First-principles data

LDA predicts that pyrochlore Y2Ru2O7 has a magnetization M of 0.05 μB/atom.

PBE predicts that FeRu (Pm-3m) (+1% biaxial strain in the (001) plane) has a magnetization M of 0.00 μB/atom.

r2SCAN predicts that LaCeAl2Sn2 (P-6m2) has a magnetization M of 0.17 μB/atom.

revPBE predicts that Co3PdPt2 (P3m1) has a magnetization M of 1.08 μB/atom.

WC predicts that Pb2ZrRuO6 (P4/mmm) has a magnetization M of 0.17 μB/atom.

PBEsol gives Hf3Co3Ge2Si (P-6) a magnetization M of 0.03 μB/atom.

LDA predicts that CaCr4S8 (R-3m) (moments aligned ferromagnetically) has a magnetization M of 0.77 μB/atom.

r2SCAN gives MoVS4 (P-6m2) a magnetization M of 0.16 μB/atom.

PBE predicts that Ca2MnVO6 (P4/mmm) has a magnetization M of 0.28 μB/atom.

PBE gives RhCo (P-6m2) (biaxially strained by +1.5% in the (11-20) plane, cell otherwise fixed) a magnetization M of 1.27 μB/atom.

PBE predicts that VCo2Si (Fm-3m) has a magnetization M of 0.74 μB/atom.

Measurements on FeGaO3 (orthorhombic Pc2_1n, Pna21) find a saturation moment per atom of 0.09 μB (ceramic, 5 K, vibrating sample magnetometry). PBEsol predicts that FeGaO3 (R32) has a magnetization M of 0.00 μB/atom.

SCAN predicts that Mn2OTe (R-3m) has a magnetization M of 0.00 μB/atom.

MS2 gives rock-salt CrN (Fm-3m) (remark: not the ground state) a magnetization M of 1.45 μB/atom.

PBE predicts that GdErV2O8 (I-4m2) (shear strain of +3.6% between the [110] and [001] directions) has a magnetization M of 0.83 μB/atom.

PBE predicts that K3Mo2Cl9 (P63/mmc) has a magnetization M of 0.29 μB/atom.

PBE+U predicts that La2FeSiO6 (P-1) has a magnetization M of 0.00 μB/atom.

PBE predicts that Co2FeCd (P4/mmm) has a magnetization M of 1.35 μB/atom.

PW91 gives MnZn3 (Pm-3m) (remark: not the ground state) a magnetization M of 0.66 μB/atom.

PBEsol gives Cr2O3 (R-3c) ((10-10) biaxial strain, ε = +1%) a magnetization M of 0.00 μB/atom.

r2SCAN predicts that Na2Mn3SbO8 (P31c) has a magnetization M of 0.86 μB/atom.

Experimentally, Fe3C (Pnma) has a saturation moment per atom of 1.2 μB (cementite, 291 K, average per Fe atom at 18 C). r2SCAN predicts that Fe3C (Pnma) has a magnetization M of 1.53 μB/atom.

r2SCAN predicts that LiNiP2O7 (C2) ((100) biaxial strain, ε = +0.8%) has a magnetization M of 0.09 μB/atom.

PBEsol predicts that Lu2TiAlO6 (I4/m) has a magnetization M of 0.09 μB/atom.

r2SCAN predicts that Mg4Ir10CoNiB4 (P4/m) has a magnetization M of 0.21 μB/atom.

TPSS gives LiTi2Te4 (Fd-3m) a magnetization M of 0.14 μB/atom.

HSEsol gives vacancy-ordered double perovskite K2OsBr6 a magnetization M of 0.22 μB/atom.

PBE+U predicts that Ba3NiP2O9 (P63/mmc) has a magnetization M of 0.13 μB/atom.

PBE+U gives MnZnO2 (Pmc21) (-3% biaxial strain in the (001) plane) a magnetization M of 1.25 μB/atom.

PBE gives Fe2Pt3Ni3 (Pmm2) (+0.8% biaxial strain in the (001) plane) a magnetization M of 1.17 μB/atom.

r2SCAN+rVV10 predicts that Sr2GeCrO6 (P-3m1) has a magnetization M of 0.20 μB/atom.

AM05 predicts that Zr3Mn3Bi2 (R32) (↑↓↑↓ spin stacking of (0001) planes) has a magnetization M of 0.00 μB/atom.